DFT results

Q: What does DFT (PBEsol) give for ilmenite-type SnMnO3 (under 9 GPa)?
A: The relative change in volume ΔV/V_0 is -5.150 %.

Task: estimate the DFT-LDA result for Al4PAs2Sb [R3m].
Answer: enthalpy of formation -0.42 eV atom⁻¹

Task: estimate the DFT (PBE) result for Fe3Ge [Pm-3m].
Answer: electronic DOS in a window of about ±0.2 eV centered on the Fermi energy 0.703 states/eV per atom, Fermi velocity averaged over the Fermi surface 2.448 10⁵ m/s, DOS spin polarization near E_F -61.36 % and highest spin magnetic moment among all atomic sites 2.167 μB
In the lab, it shows an ordered moment of 2.2 μB (for Fe, by magnetisation measurements).

Q: What does DFT (PBEsol) give for NbW3CN3 [P3m1] (on the lattice of VW3CN3)?
A: The calculated VBM–CBM gap is 0.00 eV.

Q: What does PW91 give for ZrMoCu6 [Pmm2] (remark: doubtful: it includes the strain energy of another functional's geometry)?
A: The enthalpy of formation is 0.06 eV atom⁻¹.

Task: estimate the DFT (PBE) result for spinel Ti2MgO4 (remark: doubtful).
Answer: magnetization M 0.10 μB/atom

Task: estimate the DFT-LDA result for GaIn4CuS8 [F-43m] ((111) biaxial strain, ε = -1%).
Answer: electronic DOS in a window of about ±0.4 eV centered on the Fermi energy 0.063 states/eV per atom, E_strain 2.018 meV per atom and mean in-plane normal stress in the tension-positive convention -1.604 GPa

Q: What does PBE+D3(BJ) give for Hf2ZrSnSe8 [P2/m]?
A: The average Se-site bond length (3 nearest neighbors) is 2.692 Å.